DFT results

Formula & Symmetry & Case & Functional & Result & lab value \\
\hline
KSmS$_2$ & R$\bar{3}$m & - & DFT-r2SCAN & volume 27.1 Å³ per atom & volume 26.78 Å³/atom (293 K, diffraction) \\
HgGa$_4$As$_4$Se & R3m & - & DFT-HSE06 & calculated band gap 0.99 eV & - \\
Ge$_5$As$_2$Te$_8$ & P$\bar{3}$m1 & - & r²SCAN+rVV10 & density 6.33 g/cm³; energy above competing phases 37 meV/atom; cohesive energy 3.11 eV/atom & density 6.31 g/cm³ (trigonal, X-ray density) \\
ZrCoSi & Pnma & - & DFT-r2SCAN & volume 14.8 Å³ per atom & - \\
Cd$_4$SiSe$_6$ & Cc & - & strained cells' levels (r²SCAN, without spin-orbit coupling) & holes' deformation potential 1.4 eV & - \\
La$_4$Sn$_2$I$_3$ & P$\bar{3}$m1 & - & linear response in r²SCAN & electron-phonon coupling λ in r2SCAN 0.28 & - \\
Pd$_2$Au & Immm & - & DFT-r2SCAN & volume 15.8 Å³ per atom & - \\
wolframite-type ScTaO$_4$ & - & temperature: 300, mass of: Ta, mass: 32.0 & Boltzmann equation in r²SCAN, with Ta's mass set to 32 & mean lattice thermal conductivity at 300 K by the Boltzmann equation in r2SCAN, with one element's mass changed 11.31 W/(m K); lattice thermal conductivity in its best direction at 300 K by the Boltzmann equation in r2SCAN, with one element's mass changed 13.73 W/(m K); lattice thermal conductivity in its worst direction at 300 K by the Boltzmann equation in r2SCAN, with one element's mass changed 8.72 W/(m K); ratio of the best direction's lattice thermal conductivity to the worst's at 300 K by the Boltzmann equation in r2SCAN, with one element's mass changed 1.58; mean lattice thermal conductivity with one isotope of each element at 300 K by the Boltzmann equation in r2SCAN, with one element's mass changed 11.32 W/(m K); mean width of the phonons, as a share of their frequency, at 300 K by the Boltzmann equation in r2SCAN, with one element's mass changed 1.39 % & - \\
Ba$_3$BiBO$_3$ & P6$_3$/mmc & - & Boltzmann equation in r²SCAN+rVV10 & share of the lattice thermal conductivity that is tunnelling between modes at 300 K by the Boltzmann equation in r2SCAN 5.67 %; ratio of the best direction's lattice thermal conductivity to the worst's at 300 K by the Boltzmann equation in r2SCAN 1.11; lattice thermal conductivity in its worst direction at 300 K by the Boltzmann equation in r2SCAN 1.71 W/(m K); mean width of the phonons, as a share of their frequency, at 300 K by the Boltzmann equation in r2SCAN 3.15 %; mean lattice thermal conductivity at 300 K by the Boltzmann equation in r2SCAN 1.83 W/(m K) & - \\
Cd$_4$O$_3$(OH)$_2$ & P$\bar{3}$m1 & - & r²SCAN+D4 & net magnetic moment 0.00 μB per atom & - \\
ZrSe$_2$ & P$\bar{3}$m1 & - & QSGW & calculated band gap 0.95 eV & band gap 1.2 eV (1T) \\
SrLaTe2 & R-3m & - & DFT-PBEsol & net magnetic moment 0.00 μB per atom & - \\